Computed values

Q: What does r2SCAN meta-GGA give for monoclinic Au2CuSn4 (C2/m, No. 12) (pressurized to 2 GPa)?
A: The density of states within about 0.2 eV of the Fermi energy is 0.310 states/eV per atom.

Task: estimate the GGA-PBEsol result for Ag4MnNiGe2S8 (Amm2).
Answer: density of states within about 0.4 eV of the Fermi energy 0.421 states/eV per atom, spin polarization near the Fermi level 4.66 % and maximum spin magnetic moment on a single atom 4.036 Bohr magnetons

Task: estimate the GGA-PBEsol result for K2Ge2Br4ICl (Pm).
Answer: theoretical smallest direct gap 2.399 eV

Task: estimate the rev-vdW-DF2 result for ReW2S6 (Cm).
Answer: cell volume per atom 17.7 Å³ per atom

Q: What does HISS give for trigonal IrCu4Ag (P3m1, No. 156)?
A: The cell volume per atom is 13.4 Å³ per atom.

Task: estimate the GGA-PBEsol result for α′-Ag3In (Pm-3m, No. 221).
Answer: cell volume per atom 17.7 Å³ per atom
Measurements on it find a volume of 17.79 Å³/atom (diffraction).

Q: What does GGA-PBEsol give for rhombohedral ScB6As7 (R3, No. 146)?
A: The static εr is 14.0.

Q: What does HSE06 hybrid DFT give for triclinic CaTi2O5 (P-1, No. 2) (in the unit cell of CaGe2O5)?
A: The effective mass of electrons is 1.20 m0.

Task: estimate the DD-r2SCANH result for Li2Ba2AsBi (Pmma).
Answer: theoretical VBM–CBM gap 1.29 eV

Q: What does vdW-DF2 give for monoclinic Zn2LaAuTe4 (P2/m, No. 10)?
A: The density of states within about 0.2 eV of the Fermi energy is 0.164 states/eV per atom.

Task: estimate the MACE-MPA-0 (machine-learned potential) result for orthorhombic MgMn3SeTe3 (Amm2, No. 38) (remark: not the ground state).
Answer: lowest zone-center optical phonon frequency (negative if imaginary) 30.96 cm-1

Q: What does r2SCAN meta-GGA give for cubic TaCoNiPt (F-43m, No. 216)?
A: The E_f is -0.22 eV/atom.

Q: What does PET-OMat-S (machine-learned potential) give for tetragonal Hf5S4 (I4/m, No. 87) (remark: without LO-TO splitting)?
A: The highest-frequency Γ mode without LO–TO splitting is 299 cm-1.

Task: estimate the r2SCAN meta-GGA result for orthorhombic LiTaO3 (Pnma, No. 62) (pressurized to 12 GPa).
Answer: theoretical VBM–CBM gap 3.61 eV
Experiment gives LiTaO3 (R3c) at ambient pressure a band gap of 4.6 eV.

Task: estimate the r2SCAN+D3(BJ) result for triclinic C18H10Cl2O2S2 (P-1, No. 2) (remark: doubtful).
Answer: harmonic mean of the directional hole effective masses 5.841 m0

Task: estimate the r2SCAN meta-GGA result for rhombohedral Sr2AsCl (R-3m, No. 166).
Answer: elastic stiffness c13 18.48 GPa, elastic stiffness c33 40.62 GPa, elastic stiffness c44 18.45 GPa, Poisson's ratio (Voigt–Reuss–Hill average) 0.242, polycrystalline P-wave velocity 3.871 km/s and aggregate shear-wave velocity VS 2.257 km/s

Q: What does HSE06 hybrid DFT give for orthorhombic Cd3ZnSe3Te (Pmm2, No. 25)?
A: The theoretical VBM–CBM gap is 1.46 eV.

Task: estimate the HSE12 result for cubic VNi (Pm-3m, No. 221).
Answer: theoretical VBM–CBM gap 0.00 eV

Task: estimate the r2SCAN meta-GGA result for rhombohedral In5Al3P4Sb4 (R3m, No. 160).
Answer: cell volume per atom 28.1 Å³ per atom

Q: What does B1WC give for monoclinic Ba2SnTe3 (C2/c, No. 15) ((001) in-plane biaxial strain of +0.75%)?
A: The theoretical smallest direct gap is 2.558 eV.

Q: What does EAM (force field) give for alpha2-Ti3Al ((10-10) in-plane biaxial strain of +1.2%)?
A: The elastic strain energy is 3.259 meV atom⁻¹ and the average of the two in-plane principal stresses (tension taken as positive) is 2.475 GPa.

Task: estimate the HLE16 result for triclinic Ba2Ag4Sn2SeS5Te2 (P1, No. 1).
Answer: harmonic mean of the directional hole effective masses 0.656 m0

Q: What does MACE-MPA-0 (machine-learned potential) give for orthorhombic NbSe (Cmcm, No. 63)?
A: The bulk modulus is 165 GPa.

Q: What does GAM give for orthorhombic Ba3SnS4 (Pmm2, No. 25) (remark: doubtful)?
A: The harmonic mean of the directional hole effective masses is 0.685 m0.